We ran GGA-PBEsol on HfNbSi$_8$Ti$_2$ in Amm2, no. 38 (biaxial ε$_∥$ = +3%, (001) plane) and found that its a-axis lattice constant is 7.396 angstrom, its b lattice parameter is 3.655 angstrom, its length of lattice vector c is 13.42 angstrom, its density ρ is 5.419 g/cc, its average distance from each atom to its closest neighbor is 2.565 angstrom and its shortest bond length from Hf to its first coordination sphere is 2.705 angstrom. We ran AM05 on GaInO$_3$ in R3c, no. 161 (biaxial ε$_∥$ = +1.5%, (0001) plane) and found that its electron effective mass is 0.15 m_0. We ran GGA-PBE on quartz-type GeO$_2$ (+1.5% [1$\bar{1}$00] uniaxial strain) and found that its calculated band gap E$_g$ is 3.06 eV. As measured, unstrained GeO2 (hexagonal, quartz type, P3121) has a band gap of 6.6 eV. We ran GGA-PBE on β-Hg (remark: doubtful: it relaxed to a cell whose proportions differ from the given one's by over 8%) and found that its atomic volume is 29.6 Å³ per atom. As measured, Hg (P21/c) has a volume of 45.13 Å³/atom (diffraction). When B2 AuCd in Pm$\bar{3}$m, no. 221 (under biaxial strain of +1% in the (110) plane, other dimensions fixed) is calculated with r2SCAN meta-GGA, the density of states N(E) averaged over approximately E$_F$ ± 0.2 eV is 0.239 states/eV per atom, the average Fermi velocity is 15.73 10⁵ m/s, the strain-induced change in total energy is 2.271 meV atom⁻¹ and the mean in-plane normal stress in the tension-positive convention is 2.233 GPa. When GeSi9 in R3m (+3% biaxial strain in the (0001) plane, other dimensions held) is calculated with SevenNet-0 (machine-learned potential), the strain-induced change in total energy is 22.48 meV atom⁻¹ and the mean in-plane normal stress in the tension-positive convention is 5.367 GPa. We ran r2SCAN meta-GGA on C$_7$Ge$_5$ in Cm, no. 8 (at 2 GPa) and found that its a-axis lattice constant is 13.31 angstrom, its b lattice parameter is 2.858 angstrom, its length of lattice vector c is 7.712 angstrom, its density ρ is 5.152 g/cc, its average distance from each atom to its closest neighbor is 1.748 angstrom and its shortest bond length from C to its first coordination sphere is 1.338 angstrom. We ran WC on Co6Cu in R-3m and found that its density of states N(E) averaged over approximately E$_F$ ± 0.2 eV is 0.974 states/eV per atom, its spin polarization ratio near the Fermi energy is -67.21 % and its maximum local spin moment is 1.650 μB. We ran GGA-PBE on Zr2AgC in P63/mmc and found that its density of states N(E) averaged over approximately E$_F$ ± 0.2 eV is 0.818 states/eV per atom. We ran GGA-PBE on a sheet of MoTe2 and found that its E$_{vac}$ − E$_{CBM}$ is 3.78 eV. We ran HSE06@PBE on an isolated sheet of SSeW (remark: doubtful) and found that its E$_{vac}$ − E$_{CBM}$ is 3.73 eV. We ran GGA-PBEsol on an isolated sheet of GeMgO$_4$Sn$_2$ (remark: without LO-TO splitting) and found that its highest-frequency Γ mode without LO–TO splitting is 598 1/cm. We ran PET-MAD-S 1.6 (machine-learned potential) on Ge$_2$Nb in I4/mmm, no. 139 (remark: without LO-TO splitting) and found that its highest-frequency Γ mode without LO–TO splitting is 208 1/cm. When AlH3 in R-3c (-1% uniaxial strain along [0001]) is calculated with DFT-LDA, the calculated direct band gap is 2.513 eV. In the lab, unstrained AlH3 (R-3c) shows an optical gap of 3.72 eV (powder, UV-vis diffuse reflectance absorption edge). When HgZnSeTe in R3m (+2.4% biaxial strain in the (0001) plane) is calculated with Stillinger-Weber (force field), the softest optical mode frequency at q = 0 (negative if unstable) is 56.15 1/cm. We ran WC on η-CFe$_2$ (nonmagnetic calculation) (remark: doubtful: it includes the strain energy of another functional's geometry) and found that its ΔE relative to the FM-initialized calculation is 132.1 meV per Fe atom. When hexagonal close-packed Pb is calculated with GGA-PBEsol (remark: doubtful), the average Fermi velocity is 10.47 10⁵ m/s. When CdSe$_2$Zn in P3m1, no. 156 is calculated with PET-OMat-S (machine-learned potential), the softest optical mode frequency at q = 0 (negative if unstable) is 42.27 1/cm. When bcc Fe (starting from orthorhombic Fmmm) is calculated with DFT-LDA (remark: doubtful: it includes the strain energy of another functional's geometry), the ΔE vs. HCP is 129.2 meV atom⁻¹. When MnN$_2$Si in Pna2$_1$, no. 33 is calculated with DFT-LDA, the electron effective mass is 2.83 m_0. When IrO$_4$Ta in Cmmm, no. 65 is calculated with GGA-PBE, the Debye characteristic temperature from elastic data is 388.6 K. When GaKSSe in P$\bar{6}$m2, no. 187 is calculated with rVV10, the density of states N(E) averaged over approximately E$_F$ ± 0.2 eV is 0.567 states/eV per atom. When In2O3 in Pbca (+1.5% biaxial strain in the (001) plane) is calculated with GGA-PBE, the electron effective mass is 0.13 m_0. When unstrained In2O3 (Ia-3) is measured, the electron mass is 0.3 m_e (crystalline). When CsI$_6$PtRb in F$\bar{4}$3m, no. 216 (biaxial ε$_∥$ = -1.6%, (111) plane) is calculated with GGA-PBEsol (remark: doubtful: the gap is so narrow that the bands may be inverted), the hole eff. mass (directional harmonic avg.) is 0.709 m_0. We ran mBJ on S$_2$SeSn$_4$Te in Pm, no. 6 (biaxial ε$_∥$ = -2.4%, (001) plane) and found that its hole eff. mass (directional harmonic avg.) is 0.281 m_0. When As$_2$Ni$_2$Tm in P3$_2$21, no. 154 is calculated with GGA-PBE, the atomic volume is 17.6 Å³ per atom. When RbSb$_2$ in Fd$\bar{3}$m, no. 227 (in the unit cell of KSb$_2$) is calculated with GGA-PBEsol (remark: doubtful), the density of states N(E) averaged over approximately E$_F$ ± 0.2 eV is 0.899 states/eV per atom. We ran PET-OMat-S (machine-learned potential) on rocksalt GdN (biaxial ε$_∥$ = +1%, (110) plane) and found that its atomic volume is 15.7 Å³ per atom. As measured, unstrained GdN (Fm-3m) has a volume of 15.62 Å³/atom (diffraction). When MgO$_2$Zn in Cm, no. 8 is calculated with SevenNet-0 (machine-learned potential), the atomic volume is 12.3 Å³ per atom. We ran DFT-LDA on C$_4$Ge$_7$Sn in P3m1, no. 156 and found that its density of states N(E) averaged over approximately E$_F$ ± 0.4 eV is 0.153 states/eV per atom. We ran r2SCAN meta-GGA on NaCl-type CaSe and found that its atomic volume is 26.2 Å³ per atom. We ran GGA-PBEsol on Co3Ti2Si4 in P-3m1 and found that its density ρ is 5.208 g/cc, its average distance from each atom to its closest neighbor is 2.320 angstrom, its a-axis lattice constant is 3.833 angstrom, its length of lattice vector c is 9.641 angstrom and its mean Ti-site bond distance (CN = 10) is 2.667 angstrom.